Computed values

With DFT (r2SCAN), we obtain for Ca2GaSnN3 [Cm] an atomic volume of 15 Å3/atom.
With the learned potential PET-MAD, at its own relaxed structure and not DFT's, we obtain for cubic intermetallic Y3Al [Pm-3m] a V0 (MLIP-relaxed structure) of 27.25 Å3/atom, an E_f (MLIP energies, MLIP-relaxed geometries) of -0.202 eV/atom and a MLIP energy above competing phases (MLIP-relaxed structures) of 64 meV/atom.
With hybrid DFT (HSE06), we obtain for rhombohedral Mg2Be2ON2 [R-3m] a theoretical band-gap energy of 5.5 eV.
With r²SCAN+rVV10, we obtain for Bi2Ge2Se5 [P-3m1] an atomic volume of 27 Å3/atom.
Calculations on orthorhombic Th2BC [Cmcm] with DFT (r2SCAN) yield a G-modulus of 51 GPa and a Young's modulus E of 131 GPa.
With r²SCAN+rVV10, we obtain for tetragonal Zn2OTe [P4_12_12] an atomic volume of 19 Å3/atom.
With optB86b-vdW, we obtain for trigonal sodium tin telluride (NaSnTe) [P-3m1] a theoretical band-gap energy of 0.0 eV.
Calculations on rhombohedral Nb3SbS6 [R3m] with r²SCAN+rVV10 yield a calculated density of 4.75 g cm⁻³, a signed distance to the hull of all other phases (positive above) of 1 meV/atom, a cohesive energy Ec of 5.28 eV/atom and a Fermi-level density of states of 0.30 per eV per atom.
Calculations on orthorhombic ZrTiVMnGe2 [Pmc2_1] with DFT (r2SCAN) yield an atomic volume of 16 Å3/atom.
With DFT (r2SCAN), we obtain for trigonal lanthanum manganese iridium nitride (La2MnIrN4) [P3_121] a magnetic moment per atom of 0.2 μB per atom.
With DFT (r2SCAN), we obtain for LiAgSn2F10·2H2O [P1] a ΔEf of -2.1 eV/atom.
With DFT (r2SCAN), we obtain for La2PtGe2 [I41md] (no spin) a ΔEf of -1.1 eV/atom.
Calculations on rhombohedral lutetium aluminum chromium nitride (Lu2AlCr6N9) [R-3] with hybrid DFT (HSE06) yield a calculated density of 7.69 g cm⁻³ and a signed distance to the hull of all other phases (positive above) of 110 meV/atom.
With r²SCAN+rVV10, we obtain for orthorhombic cadmium beryllium telluride (Cd2BeTe3) [Pna2_1] a calculated density of 5.71 g cm⁻³, a signed distance to the hull of all other phases (positive above) of 20 meV/atom and a cohesive energy Ec of 2.82 eV/atom.
Calculations on tetragonal intermetallic Rh5BeAl4 [P4/mmm] with DFT (r2SCAN) yield a G-modulus of 120 GPa and a Young's modulus E of 303 GPa.
With r²SCAN+rVV10, we obtain for trigonal GaSi2Sb [P3] a calculated density of 4.24 g cm⁻³, a signed distance to the hull of all other phases (positive above) of 72 meV/atom, a cohesive energy Ec of 3.90 eV/atom and a Fermi-level density of states of 0.10 per eV per atom.
Calculations on trigonal zirconium tantalum vanadium selenide (ZrTaV2Se6) [P-3c1] with r²SCAN+rVV10 yield a signed distance to the hull of all other phases (positive above) of 53 meV/atom, a cohesive energy Ec of 5.19 eV/atom and a Fermi-level density of states of 0.18 per eV per atom.
With HSE06 with spin-orbit coupling, we obtain for rhombohedral strontium tin arsenide (SrSn2As2) [R-3m] an E_inv (HSE06, negative for inverted bands) of -0.06 eV.
Calculations on monoclinic Ti2VSiP5 [C2/m] with r²SCAN+rVV10 yield a calculated density of 4.00 g cm⁻³, a signed distance to the hull of all other phases (positive above) of 246 meV/atom, a cohesive energy Ec of 4.76 eV/atom and a Fermi-level density of states of 0.45 per eV per atom.
Calculations on In2SbTe2 [Pm] with r²SCAN+rVV10 yield an atomic volume of 37 Å3/atom.
Calculations on a (111)-oriented surface of orthorhombic cerium manganese iron boride (CeMnFeB6) [Pbam] with DFT (r2SCAN) yield an electron work function of 3.6 eV.
With DFT (r2SCAN), we obtain for tetragonal tantalum chromium carbide (Ta2Cr3C2) [I4/mmm] a ΔEf of -0.3 eV/atom.
Calculations on Mg5Te4S [P21/m] with r²SCAN+rVV10 yield a calculated density of 4.53 g cm⁻³, a signed distance to the hull of all other phases (positive above) of 75 meV/atom and a cohesive energy Ec of 3.29 eV/atom.
Calculations on monoclinic Ca2Bi2(PO4)3Cl [Cm] with DFT (r2SCAN) yield a K0 of 57 GPa.
In experiments on In (I4/mmm), the volume is 26.14 Å³/atom (diffraction). Calculations on fcc indium (spin polarization neglected) with DFT (r2SCAN) yield an atomic volume of 26 Å3/atom.
With DFT (r2SCAN), we obtain for monoclinic iron boride (Fe3B5) [P2_1/m] a G-modulus of 176 GPa and a Young's modulus E of 421 GPa.
With DFT (r2SCAN), we obtain for the (20-1) surface of HfTi2Mn8Zn [Cm] a surface energy γ of 1.9 J m⁻².
With r²SCAN+U, we obtain for Cu5FeSc2Ga3AlO13 [P3m1] an atomic volume of 11 Å3/atom.
With DFT (r2SCAN), we obtain for Nb2PdSn2 [Pmna] a magnetic moment per atom of 0.0 μB per atom.
With DFT (r2SCAN), we obtain for Sr4N2S [Pnma] a calculated density of 4.29 g cm⁻³ and a cohesive energy Ec of 4.03 eV/atom.
Calculations on HfTi3O5 [Cm] with r²SCAN+U yield a magnetic moment per atom of 0.0 μB per atom.
Calculations on monoclinic Au2Si3Bi [P2_1/m] with DFT (r2SCAN) yield an atomic volume of 22 Å3/atom.